First-principles data

| crystal | space group | theory | result | experimental value |
|---|---|---|---|---|
| cubic As3 Ga4 P1 | P-43m | LC-ωPBE | computed smallest direct gap 6.010 eV | As3 Ga4 P1 (alloy, F-43m): band gap 1.72 eV (film, photoluminescence) |
| TiTaPdAl3 | Amm2 | PBEsol | resistivity at 300 K 27.8 μΩ cm | - |